Simulation summary

Crystal	Space group	Case	Method	Result	lab value
CuInMnSe3	C222_1, #20	-	r2SCAN+rVV10	formation energy per atom -0.66 eV/atom	-
AsCuGeS	Pmn2_1, #31	carriers: holes	HSE	HSE06 hole effective mass along the lightest direction 0.20 mₑ; HSE06 hole effective mass along the heaviest direction 4.24 mₑ; assured DOS mass m_d* for holes from HSE06 0.66 mₑ; hole Fermi surface complexity factor (HSE06) 2.0; assured hole complexity factor calculated with the HSE06 hybrid functional 2.0; minimum vertical separation between the two highest valence bands near the VBM (HSE06) 0.18 eV	-
O12Sc4Ti3	P-1, #2	-	r²SCAN	incompressibility 188 GPa	-
TiCo4Be3	P4/mmm	-	r²SCAN	incompressibility 209 GPa	-
Ca3Pd2Sn2	Pbcm	-	r²SCAN	formation energy per atom -0.85 eV/atom	-
Al2Pd5Si(1 2 0) surface	Pbam, #55	-	r²SCAN	surface energy per unit area 1.57 J/m²	-
BaMg2O3	P-3m1, #164	-	r²SCAN	average volume per atom 12.7 Å3/atom	-
Bi2S2Te	R3m, #160	-	vdW-DF3-opt2	average volume per atom 28.5 Å3/atom	-
Al35N36Pd	P3m1, #156	-	r²SCAN	incompressibility 208 GPa	-
CaFe2O4-type O4SrY2	-	-	DD-RSH-CAM with spin-orbit coupling	theoretical energy band gap 6.73 eV	band gap = 6.1 eV (vacuum-ultraviolet reflectance)
B4Ga3Pt9	P-62c, #190	-	r²SCAN	incompressibility 208 GPa	-
N2Pb3Sr7	I4/mmm, #139	-	r²SCAN	formation energy per atom -0.69 eV/atom	-
KTe10Zr5(0 1 -1) surface	P-1, #2	another cut	r2SCAN+rVV10	surface energy per unit area 0.16 J/m²	-
GePdTe4	P2/m, #10	-	r2SCAN+rVV10	total magnetic moment per atom 0.00 Bohr magnetons per atom	-
FeP4Si4	P1, #1	-	r²SCAN	orientationally averaged coefficient of linear thermal expansion α_L at room temperature from fully quasiharmonic r²SCAN calculations 5.6 ppm/K; r²SCAN fraction of the positive part of CTE(300 K) compensated by modes with γ_i < 0 0.00 %	-
Cl2FTm	Immm, #71	-	r2SCAN+rVV10	formation energy per atom -3.30 eV/atom	-